First-principles data

GaSc₂Mg (Fm3̄m); TPSS; density of states within about 0.2 eV of the Fermi level 0.699 states/eV per atom; mean Fermi velocity 2.746 10⁵ m/s
Ti₂Hf₂CN₃ (P4mm); optB88-vdW; density of states within about 0.2 eV of the Fermi level 0.328 states/eV per atom
CuTi₃ (Pm3̄n), lattice parameters set to Ti₃Au values; PBEsol; density of states within about 0.2 eV of the Fermi level 1.332 states/eV per atom
WP2 (Cmc21), +2% biaxial strain in the (001) plane, other dimensions held; MS-B86bl; density of states within about 0.2 eV of the Fermi level 0.193 states/eV per atom; energy relative to the unstrained cell 17.09 meV/atom; mean in-plane stress, positive in tension 9.031 GPa
Ni₂LaCaSi₄ (Amm2); TM; density of states within about 0.2 eV of the Fermi level 0.421 states/eV per atom
Sc₂NS (R3̄m); LDA (VWN); density of states within about 0.2 eV of the Fermi level 0.341 states/eV per atom; mean Fermi velocity 5.227 10⁵ m/s
AlPd₂Y (P6₃/mmc), under an applied pressure of 12 GPa; HSE12; density of states within about 0.2 eV of the Fermi level 0.413 states/eV per atom
Ga₄In₂AuAgLa₂ (C2), +1.6% equibiaxial strain in (001); HSE06; density of states within about 0.2 eV of the Fermi level 0.204 states/eV per atom; mean in-plane stress, positive in tension 2.223 GPa
BiInNi (P6₃mc); WC; density of states within about 0.2 eV of the Fermi level 0.576 states/eV per atom
Pd₂Nb (I4/mmm); WC; density of states within about 0.2 eV of the Fermi level 0.726 states/eV per atom; mean Fermi velocity 3.201 10⁵ m/s
Hf₄N (Cmmm), lattice parameters set to Ti₄N values; LDA; density of states within about 0.2 eV of the Fermi level 0.613 states/eV per atom
bcc vanadium, +1.5% [111] uniaxial strain, lateral dimensions fixed; LDA; density of states within about 0.2 eV of the Fermi level 1.833 states/eV per atom; mean Fermi velocity 3.882 10⁵ m/s; Drude plasma energy (mean over directions) 8.169 eV; Drude plasma energy (in the basal plane) 8.156 eV; Drude plasma energy (along c) 8.196 eV; resistivity times mean free path, ρλ (mean over directions) 3.441 10⁻¹⁶ Ω m² [experimental value: unstrained V (Im-3m): plasma energy = 4.92 eV (from infrared Drude fit, optical), plasma energy = 5.29 eV (from infrared Drude fit, optical)]
TaHf₃N₄ (Pmm2), [100] axis strained uniaxially by +1.5%; HSE06; density of states within about 0.2 eV of the Fermi level 0.270 states/eV per atom
full-Heusler FeCo₂Si, [001] axis strained uniaxially by -3.6%; LAK; density of states within about 0.2 eV of the Fermi level 0.144 states/eV per atom; spin polarisation near the Fermi level 91.30 %; largest spin moment on one atom 3.116 μB [experimental value: unstrained FeCo2Si (L2_1 full Heusler, Fm-3m): ordered moment = 2.6 μB (for Fe, 300 K, XMCD at L2)]
Cu₆Ge₂S (P6̄2m), lattice parameters set to Pd₆Ge₂S values; WC; density of states within about 0.2 eV of the Fermi level 0.320 states/eV per atom
TaHfCSb (P6̄m2); r2SCAN+D3(BJ)-ATM+SOC; density of states within about 0.2 eV of the Fermi level 0.328 states/eV per atom